Calculated properties

Within DFT (r2SCAN), Ca₃BiBrCl₂ (P4/mmm, No. 123) is found to have an average electron effective mass of 0.42 m_e. Within hybrid DFT (HSE06), VAl₃ (Pm3̄m, No. 221) (at p = 12 GPa) is found to have a V/N of 13.4 Å³/atom. As measured, LuCuSi (P63/mmc) has a volume of 17.33 Å³/atom (diffraction). Within r2SCAN+SOC, LuCuSi (P6₃mc, No. 186) is found to have a V/N of 17.0 Å³/atom. Cu₂FeCl₄ (I4̄2m, No. 121) was studied in HSE03, where its average electron effective mass equals 1.14 m_e. Within r2SCAN+SOC, AgBiF₄ (I4₁/amd, No. 141) is found to have an average electron effective mass of 1.51 m_e. Within PET-OMAD-S (machine-learned potential), Ga₅N₄P (Imm2, No. 44) is found to have a V/N of 12.8 Å³/atom. Dy₄Pt₄BiSb₃ (P4̄3m, No. 215) was studied in DFT-PBEsol, where its near-EF spin polarization equals -90.07 % and its largest atomic spin magnetic moment equals 4.809 μB. Au₃Cu₅ (Cmmm, No. 65) (at p = 3 GPa) was studied in EAM (force field), where its V/N equals 13.5 Å³/atom. Within r2SCAN-L, MoW₂H₃ (Cmcm, No. 63) is found to have a V/N of 8.8 Å³/atom. Cu₃Si₂ (R3̄m, No. 166) (applied [0001]–[11̄00] shear of +1.12%) was studied in DFT (r2SCAN) (remark: without LO-TO splitting), where its ω_max(Γ) equals 342 cm⁻¹. Within DFT-PBEsol, FeCo₄Mn (P6/mmm, No. 191) (uniaxial [0001] strain of -2.4%) (remark: doubtful) is found to have an electronic DOS in a window of about ±0.2 eV centered on the Fermi energy of 1.076 states/eV per atom, a near-EF spin polarization of -27.14 %, a largest atomic spin magnetic moment of 2.611 μB, a strain energy of 7.797 meV atom⁻¹ and a longitudinal stress in uniaxial tension (+) or compression (−) of -9.926 GPa. Sn₃PbSi₂ (Imm2, No. 44) was studied in DFT (r2SCAN), where its ΔHf equals 0.20 eV/atom. Within r2SCAN+D3(BJ)-ATM, Rh2GaB2 (I4/mmm) is found to have a calculated VBM–CBM gap of 0.00 eV. Within DFT (r2SCAN), MgLaNi₂P₂ (P3̄m1, No. 164) (-1.5% (112̄0) biaxial strain) is found to have an out-of-plane strain normal to (112̄0) of 1.062 %. CuHg₂GaTe₄ (I4̄2m, No. 121) was studied in hybrid DFT (HSE06), where its V/N equals 31.3 Å³/atom. Within DFT-PBEsol, PbCdSn₂Se₄ (C2/m, No. 12) is found to have a ΔHf of -0.47 eV/atom. Within hybrid DFT (HSE06), Lu₃YO₆ (P3m1, No. 156) is found to have a calculated smallest direct gap of 5.665 eV. Within DFT-PBEsol, ZrWNb₂ (Fm3̄m, No. 225) is found to have a θD from the mean sound velocity of 250.3 K. Within optB88-vdW, CaAuAgGe₂ (I4̄m2, No. 119) is found to have an electronic DOS in a window of about ±0.2 eV centered on the Fermi energy of 0.296 states/eV per atom. Ru₂Si (Fm3̄m, No. 225) (at p = 12 GPa) was studied in CHGNet 0.3.0 (machine-learned potential), where its min. optical phonon freq. at Γ (imag. as negative) equals 173.2 cm⁻¹. SrSnN (P4/nmm, No. 129) was studied in DFT-PBEsol, where its ΔHf equals -0.56 eV/atom. HfZr₂TiO₈ (P4̄2m, No. 111) (under biaxial strain of +1% in the (100) plane, other dimensions fixed) was studied in optB86b-vdW, where its calculated VBM–CBM gap equals 3.38 eV. KLi2BP2 (I4/mmm) was studied in r2SCANh, where its calculated VBM–CBM gap equals 2.38 eV. Within DFT (r2SCAN), Hf₃Zn₂In (P4/mmm, No. 123) (uniaxial [001] strain of +1%) (remark: without LO-TO splitting) is found to have an ω_max(Γ) of 184 cm⁻¹. YCu₆Sb (P4/mmm, No. 123) was studied in MACE-MPA-0 (machine-learned potential) (remark: doubtful: the cell is unstable against strain in DFT), where its C44 equals 24.34 GPa, its ν_VRH equals 0.442, its longitudinal sound speed in the polycrystalline material equals 3.612 km/s, its polycrystalline transverse sound velocity equals 1.166 km/s and its θD from the mean sound velocity equals 158.8 K. Within GFN1-xTB (tight binding), Al₄NP₃ (R3m, No. 160) is found to have a min. optical phonon freq. at Γ (imag. as negative) of 71.36 cm⁻¹. PbHg₂Zn₂Se₅ (I4̄m2, No. 119) was studied in DFT-PBEsol, where its average electron effective mass equals 0.10 m_e. CrB-type TaB (+0.8% (001) biaxial strain) was studied in hybrid DFT (HSE06), where its min. optical phonon freq. at Γ (imag. as negative) equals 161.5 cm⁻¹. MgAgCl₃ (P3̄1m, No. 162) (+2.4% (112̄0) biaxial strain) was studied in DFT (r2SCAN), where its V/N equals 23.9 Å³/atom. TiSn3S3Se5 (P3m1) (-0.8% uniaxial strain along [1-100]) was studied in optB88-vdW, where its V/N equals 24.8 Å³/atom. Within MACE-MPA-0 (machine-learned potential), Y₃Ag₄InO₈ (R3̄m, No. 166) is found to have an incompressibility of 97 GPa. NaAg₂Cl₃ (I4/mmm, No. 139) was studied in PET-OMat-S (machine-learned potential) (remark: without LO-TO splitting), where its ω_max(Γ) equals 171 cm⁻¹.